Within r²SCAN, a (110) slab of SnCa3Se4 (~12 Å thick ({100} of the parent cubic lattice), outermost Ca replaced by Cd) is found to have an ionisation energy of 5.01 eV.

Within HSE, Cd substituting for Ag in CsAgTeS3 (space group P21/c) (1 in 4) is found to have a calculated energy gap between occupied and unoccupied states of 0.000 eV and a largest local spin magnetic moment μ_spin of 0.074 μ_B.

Mo6C5 (space group C2/m) was studied in r²SCAN+rVV10, where its E_f equals -0.01 eV atom⁻¹.

The (110) face of Ag2PdY3 (space group P4/mmm) (10.0-Å-thick slab) was studied in optB86b-vdW, where its vacuum work function equals 3.45 eV.

P substituting for N (site 3 of 3) in Ga2NAs (space group Pm) (1 in 6) was studied in LDA (remark: doubtful: it includes the strain energy of another functional's geometry), where its substitutional energy equals -0.16 eV.

Within r²SCAN, a Sb(Se) center in a sheet of WNb2S4Se2 (1-in-8 replacement) is found to have a length of lattice vector a of 5.767 Å, a unit-cell parameter b of 10.02 Å, an out-of-plane distance between the outermost atoms of 3.800 Å, a ⟨d_NN⟩ (dopant site, 3-fold coordination) of 2.893 Å and a ΔA_atom/A_atom of -0.573 %.

Within r²SCAN+D3(BJ), a two-dimensional crystal of Ti2ZrHfSe8 (space group C2/m) (2-layer-thick film) is found to have a nearest-neighbor distance averaged over all atoms of 2.587 Å, an out-of-plane distance between the outermost atoms of 9.246 Å and a mean interlayer d-spacing of 6.119 Å.

Within EV93, Tl3OAt (space group P63/mmc) is found to have an average ε_∞ of 7.565 and an isotropically averaged refractive index n(λ → ∞) of 2.750.

Within LDA, Al4Ni2RhIr (space group P4/mmm) is found to have an electronic DOS in a window of about ±0.4 eV centered on the Fermi energy of 0.399 states/eV per atom.

Within LDA, a two-dimensional crystal of MoSSe (space group Pnnm) (1 layer thick) is found to have a CBM effective mass of 0.47 mₑ.

A neutral Sc(Rh) center (next to 7 Ga, 6 Rh and 1 Sc) in Ga5Rh6Sc (space group C2/m) (36-atom supercell, referenced to the pure elements) was studied in GGA-PBEsol, where its E_form equals 1.00 eV.

Within r²SCAN, a Ta(Sc) center (12-fold site) in MoSc6As2 (space group P-62m) (1-in-18 replacement) is found to have an electronic DOS in a window of about ±0.4 eV centered on the Fermi energy of 0.672 states/eV per atom.

Sc2Te (space group P4/nmm) was studied in GGA-PBEsol, where its density ρ equals 4.910 g/cm³, its nearest-neighbor distance averaged over all atoms equals 2.917 Å and its mean Te–neighbor distance (6 nearest neighbors) equals 2.979 Å.

The (110) face of MoNb (space group Pm-3m) (11.3-Å-thick slab) was studied in LDA (remark: doubtful: it includes the strain energy of another functional's geometry), where its E_surf equals 2.96 J/m^2.

Within HSE, a Fe(Mn) center in GaCr3Mn2S8 (space group R-3m) (1-in-4 replacement) (remark: doubtful) is found to have a calculated maximum gap around the Fermi energy of 1.461 eV.

Within GGA-PBEsol, In2AlNi5 (space group Cmmm) is found to have a V/N of 13.0 Å3/atom.

Within r²SCAN, the (0001) face of Zn2Co3Nb2 (space group R-3m) (6.3-Å-thick slab) (remark: doubtful) is found to have an E_surf of 1.29 J/m^2.

The (110) surface of Zr2InAl (space group Pmmm) (10.0 Å film) was studied in r²SCAN, where its nearest-neighbor distance averaged over all atoms equals 3.014 Å, its vertical distance between the film's topmost and bottommost nuclei equals 7.915 Å and its minimum nearest-neighbour distance equals 2.990 Å.

Within r²SCAN+D3(BJ)-ATM, a Rb(Cs) center in MoCs2Cl4Br2 (space group I4/mmm) (1-in-8 replacement) is found to have a M_tot per cell of 8 μ_B and a largest local spin magnetic moment μ_spin of 1.498 μ_B.

The (110) face of TiSi2-type titanium digermanide (6.5-Å-thick slab) was studied in r²SCAN, where its electronic DOS in a window of about ±0.2 eV centered on the Fermi energy equals 0.509 states/eV per atom.

A (010) slab of Sn2SrSe3 (slab thickness of about 11 Å, indexed in the ordered cell, Se atoms nearest the surface replaced with S) was studied in optB88-vdW, where its ionisation energy equals 4.40 eV.

BaCdAsF (space group P4/nmm) was studied in PET-MAD-S 1.6 (machine-learned potential), where its V/N equals 23.5 Å3/atom.

Within HSE, the (0001) face of Cu (copper) (space group R-3m) (12.4-Å-thick slab) (remark: doubtful: it includes the strain energy of another functional's geometry) is found to have an E_surf of 1.31 J/m^2. In the lab, Cu (Fm-3m) shows a mean surface energy of 1.65 J/m² (solid-vapour).

A (110) film of GdCrO4 (about 10 Å thick, with Se for the outermost O) was studied in r²SCAN (remark: doubtful), where its calculated band gap E_g equals 0.00 eV.

The (001) face of GaIrSc (space group Pnma) (11.2-Å-thick slab) was studied in PET-OMat-S (machine-learned potential), where its E_surf equals 1.65 J/m^2.

C1b SnPtMn was studied in PET-OMat-S (machine-learned potential), where its V/N equals 20.0 Å3/atom. In experiments on it, the volume is 20.48 Å³/atom (diffraction).

Within r²SCAN+rVV10, NiCs2Cl5 (space group I4mm) (remark: doubtful: it includes the strain energy of another functional's geometry) is found to have an E_f of -1.63 eV atom⁻¹.

Within PET-OMAD-S (machine-learned potential), In4SeS (space group C2/m) is found to have a G_H of 18.07 GPa, an E_Hill of 47.02 GPa, a highest Γ-point phonon frequency of the simulation cell of 149.1 cm⁻¹, a Poisson's ratio (Hill) of 0.301, an aggregate compressional wave velocity V_P of 3.159 km/s and a shear sound speed (polycrystalline) of 1.687 km/s.

Within r²SCAN, the (010) face of VNbO5 (space group P21/m) (7.4-Å-thick slab) is found to have an E_surf of 0.61 J/m^2.

A Sb(P) center in GaPO2S2 (space group P1) (1-in-6 replacement) was studied in r²SCAN+D4+SOC, where its calculated maximum gap around the Fermi energy equals 2.592 eV and its calculated energy gap between occupied and unoccupied states equals 2.592 eV.

Within vdW-DF2, a neutral Se(i) center in ZrSnK2Se4 (space group P2/m) (32-atom simulation cell) is found to have a M_tot per cell of 0.001 μ_B and a largest local spin magnetic moment μ_spin of 0.000 μ_B.

A Fe(Pd) center (site 2 of 2) in AlPd2 (space group Pnma) (1-in-16 replacement) was studied in HSE, where its substitutional energy equals 1.24 eV.